First-principles data

DFT (LDA) predicts that silver substituting for calcium in CaZnF$_4$ (Cmmm, orthorhombic) (1 in every 4 substituted) has a net spin moment of the cell of 1 μB and a largest spin moment on one atom of 0.530 μB.

DFT-PBE predicts that Ge3Si (P-1) has a calculated widest gap near the Fermi level of 0.388 eV and a calculated gap between filled and empty levels of 0.388 eV.

r²SCAN+D3(BJ) gives antimony substituting for sulfur (site 4 of 5) in ordered W$_{0.5}$Mo$_{0.5}$S$_{1.25}$Se$_{0.75}$ (P3m1, trigonal) (1 in every 15 substituted) a substitution energy of 2.89 eV.

PET-OMat-S (machine-learned potential) gives boron substituting for silicon (site 2 of 4) in SnGeSi (P3m1, trigonal) (1 in every 12 substituted) a substitution energy of 1.43 eV.

DFT-PBEsol gives the (10-10) surface plane of niggliite (PtSn) (d$_{slab}$ = 7.1 Å) a work function of 4.36 eV.

DFT-PBEsol gives the ZrNbC$_2$ (10-10) surface (R-3m, rhombohedral) (d$_{slab}$ = 5.6 Å) a work function of 3.92 eV.

PET-OMAD-S (machine-learned potential) gives PbSiGe2 (Pmm2) a volume of 26.0 Å³ per atom.

DFT-PBEsol predicts that a neutral oxygen monovacancy (next to 1 Al and 1 Cu) in Cu$_3$In$_2$AlO$_6$ (C2/m, monoclinic) (simulation box of 36 atoms) has a largest shift of a host atom of 0.342 Å.

DFT-PBEsol predicts that ordered GaP$_{0.5}$As$_{0.5}$ (Cm, monoclinic) has a volume of 21.3 Å³ per atom.

DFT-r2SCAN predicts that the VNiSi (110) surface (F-43m, cubic) (d$_{slab}$ = 3.9 Å) has a magnetic moment of 0.33 μB per atom.

SevenNet-l3i5 (machine-learned potential) predicts that the SiO$_2$ (110) surface (C222$_1$, orthorhombic) (d$_{slab}$ = 4.3 Å) has a surface energy of 0.55 J/m². Experiment gives SiO2 (amorphous) a mean surface energy of 0.259 J/m² (296 K, surface in air, HF solution calorimetry).

DFT (LDA) gives tin substituting for indium (site 3 of 3) in Ag$_7$In$_3$ (P3m1, trigonal) (11.1% Sn doping) (remark: doubtful) a density of states within about 0.4 eV of the Fermi level of 0.337 states/eV per atom.

r²SCAN+D3(BJ) predicts that SnSSe (P2$_1$/m, monoclinic) has a lattice constant a of 6.116 Å, a lattice constant b of 3.745 Å, a lattice constant c of 6.475 Å, a density of 5.144 g/cm³, a mean distance to the nearest neighbour of 2.616 Å and a β of the conventional cell of 90.61 °.

DFT-PBE predicts that B31 MnP has a formation energy of -0.63 eV per atom. Experiment gives it a formation enthalpy of -96.3 kJ/mol, or -0.499 eV/atom (powder).

PBE+D3(BJ) gives zinc substituting for aluminum in β-AlGaO$_3$ (16.7% Zn doping) a net spin moment of the cell of 1 μB and a largest spin moment on one atom of 0.120 μB.

r²SCAN+D3(BJ)-ATM gives As substituting for Se (site 2 of 3) in In2Ga2SSe3 (P3m1) (8.33% As) (remark: doubtful: the moment doesn't fit the electron count, so bands are partly filled on this k-mesh) a net spin moment of the cell of 0.568 μB and a largest spin moment on one atom of 0.070 μB.